Formula & Space group & Case & Method & Remark & Result & experiment \\
\hline
ZnNi & P-6m2, No. 187 & - & MACE-MPA-0 (machine-learned potential) & - & average volume per atom 12.2 Å³/atom & ZnNi (Pm-3m): volume = 12.30 Å³/atom (diffraction) \\
zinc blende ZnTe & - & +1.5% biaxial strain in the (110) plane & DFT-PBE & - & theoretical E$_{g}$^dir 0.889 eV & unstrained ZnTe (F-43m): band gap = 2.26 eV (298 K) \\
In2Al5 & C2/m & -1% biaxial strain in the (100) plane & DFT-PBEsol & - & density of states within about 0.2 eV of the Fermi energy 0.406 states/eV per atom & - \\
ZnSiN2 & P3m1 & - & PET-OMAD-S+D3(BJ) (machine-learned potential) & - & arithmetic mean of the Voigt and Reuss shear moduli 94.64 GPa; modulus of elasticity (Hill average) 243.7 GPa; c$_{11}$ 330.5 GPa; c$_{12}$ 129.3 GPa; c$_{13}$ 98.67 GPa; c$_{33}$ 408.9 GPa & - \\
NaScZn4As4 & P2/m & - & DFT (r2SCAN) & - & arithmetic mean of the Voigt and Reuss shear moduli 41.26 GPa; modulus of elasticity (Hill average) 102.7 GPa; polycrystalline Poisson's ratio ν (Hill average) 0.245; aggregate compressional wave velocity V$_{P}$ 4.773 km s⁻¹; polycrystalline transverse sound velocity 2.775 km s⁻¹ & - \\
Cd$_{2}$Pd & I4/mcm, No. 140 & - & SevenNet-0 (machine-learned potential) & - & c$_{44}$ 16.86 GPa; polycrystalline Poisson's ratio ν (Hill average) 0.424 & - \\
V4SSeTe6 & - & two-dimensional (2D) nanosheet & r2SCAN+D3(BJ) & - & net magnetization 0.34 μB per atom & - \\
GeSe & - & two-dimensional (2D) nanosheet, +0.8% uniaxial strain in its plane, at right angles to a shortest lattice vector & LAK & doubtful & hole eff. mass (directional harmonic avg.) 1.693 m_0 & - \\
InGa$_{5}$N$_{6}$ & R3, No. 146 & - & DFT (r2SCAN) & - & m$_{e}$* 0.15 m_0 & - \\
Ti$_{2}$ZrPb$_{3}$O$_{9}$ & P4mm, No. 99 & - & hybrid DFT (HSE06) & - & theoretical E$_{gap}$ 3.14 eV & - \\
MoS$_{2}$ & - & two-dimensional (2D) nanosheet, -1.6% uniaxial strain in its plane, at right angles to a shortest lattice vector & DFT (LDA) & - & electron affinity 4.04 eV & - \\
HfCl$_{3}$ & P-31m, No. 162 & - & rSCAN & doubtful: it includes the strain energy of another functional's geometry & ΔE$_{f}$ -1.89 eV atom⁻¹ & HfCl3 (phase not stated): formation enthalpy = -778 kJ/mol \\
AlInP$_{2}$ & P-4m2, No. 115 & - & PBEsol+D3(BJ) & - & ΔE$_{f}$ -0.33 eV atom⁻¹ & - \\
Al$_{4}$AuNdGe$_{2}$ & R-3m, No. 166 & -1% biaxial strain in the (10-10) plane & DFT-PBE & - & strain component in the direction normal to (10-10) 0.639 % & - \\
SnSi$_{2}$ & I-4m2, No. 119 & -1.5% biaxial strain in the (001) plane & DFT-PBEsol & - & strain energy per atom 4.256 meV atom⁻¹; mean in-plane stress (negative in compression) -1.889 GPa & - \\
PtNi3Si4 & Pm & +0.5% biaxial strain in the (001) plane & DFT-PBE & - & average volume per atom 13.1 Å³/atom & - \\